Simulation summary

1. rhombohedral TaTiO4 (space group #166): PBE magnetic moment per atom 0.17 Bohr magnetons per atom
2. hexagonal MoTiSe2S2 (space group #187), on the lattice of WMoSe2S2: r²SCAN DOS at the Fermi level 0.186 states/eV per atom
3. Zr2GeSiO8 (space group P-4m2), +3% biaxial strain in the (100) plane: PBEsol (remark: doubtful) harmonic average of the effective mass of holes over crystal directions 2.250 m_e
4. dhcp aluminum, at 6 GPa: LDA theoretical bandgap energy 0.00 eV; vs measured: Al (phase not stated) at ambient pressure: band gap = 0 eV (a metal, no gap)
5. PdTe2 (space group P-3m1), at 3 GPa: SCAN average volume per atom 23.0 Å3/atom; vs measured: PdTe2 (P-3m1) at ambient pressure: volume = 23.90 Å³/atom (113 K, diffraction)
6. orthorhombic ordered Hf0.5Ti0.5O2 (space group #47), +6.75% shear strain between [100] and [010]: PBE average nearest-neighbor distance ⟨d_NN⟩ 2.007 Å, shortest bond length from Ti to its first coordination sphere 1.958 Å, distance from titanium to the furthest atom in its first coordination sphere 2.064 Å
7. monoclinic Al7Cu (space group #12), at 1.5 GPa: MACE-MPA-0 (machine-learned potential) average volume per atom 15.5 Å3/atom
8. 4H-Cu (space group P63/mmc): AM05 near-Fermi-level density of states (DOS, window half-width ≈ 0.2 eV) 0.304 states/eV per atom, average band velocity magnitude at E_F 10.43 10⁵ m/s
9. cubic AgFeMnGe (space group #216): PBEsol magnetic moment per atom 1.30 Bohr magnetons per atom
10. orthorhombic Ga2InN3 (space group #44): LAK theoretical bandgap energy 1.24 eV
11. monoclinic AlTlH4 (space group #15): WC (remark: doubtful: it includes the strain energy of another functional's geometry) ΔH_f 0.08 eV atom⁻¹
12. rhombohedral MoTeSe (space group #160): PBEsol theoretical E_g (direct) 1.389 eV